At the vdW-DF-C09 level, monoclinic Ti₂IrPtSi₄ (space group Pm) (sheared by +0.75% between the [010] and [100] axes) shows a density of states within about 0.2 eV of the Fermi energy of 0.443 states/eV per atom.

At the GFN1-xTB (tight binding) level, 2H-SiGe (under uniaxial strain of +2% in the [11̄00] direction) shows a lowest ω_opt(Γ) (< 0 if imaginary) of 62.39 cm-1.

At the MACE-MPA-0 (machine-learned potential) level, Mo5B2Si (space group I4/mcm) (+2.4% biaxial strain in the (001) plane) shows a ΔE vs. the undeformed cell of 20.79 meV per atom and an average in-plane normal stress (+ tensile, − compressive) of 10.41 GPa.

According to HSE06@PBE, monoclinic Sn₃GeO₈ (space group P2) has a calculated energy band gap of 3.02 eV.

At the DFT-PBEsol level, L12 scandium trialuminide (under 4 GPa) shows a density of states within about 0.2 eV of the Fermi energy of 0.310 states/eV per atom and an avg. Fermi velocity v_F of 7.476 10⁵ m/s.

At the DFT-PBEsol level, hexagonal cobalt monosilicide (space group P6₃/mmc) (NiAs-type starting geometry) shows a calculated energy band gap of 0.00 eV.

According to MS2, tetragonal TiWRu₂ (space group P4/mmm) has a formation energy per atom of -0.29 eV/atom.

At the MACE-MPA-0 (machine-learned potential) level, NiAs-type zirconium monotelluride (space group P6₃/mmc) shows an atomic volume of 24.0 A^3/atom. Experiment gives ZrTe (P63/mmc) a volume of 22.75 Å³/atom (diffraction).

According to DFT-PBEsol, trigonal Ir₃Co₇ (space group P3m1) (under biaxial strain of -0.5% in the (0001) plane) has a density of states within about 0.2 eV of the Fermi energy of 1.027 states/eV per atom, a spin polarization near E_F of -19.07 %, a max. atomic spin moment m_s of 1.636 μB, a ΔE vs. the undeformed cell of 1.202 meV per atom and an average in-plane normal stress (+ tensile, − compressive) of -3.141 GPa.

According to DFT-PBE, tetragonal Hf₃SnS₈ (space group I4̄2m) has an atomic volume of 20.9 A^3/atom.

At the DFT-PBE level, CoNi2Cu (space group P4mm) (-3% biaxial strain in the (001) plane) shows a magnetic moment per atom of 0.64 μB per atom.

At the DFT (LDA) level, hexagonal Mg₂Ag₃In₃ (space group P6̄m2) (under biaxial strain of -2.4% in the (0001) plane) shows a density of states within about 0.2 eV of the Fermi energy of 0.267 states/eV per atom, a ΔE vs. the undeformed cell of 6.516 meV per atom and an average in-plane normal stress (+ tensile, − compressive) of -2.481 GPa.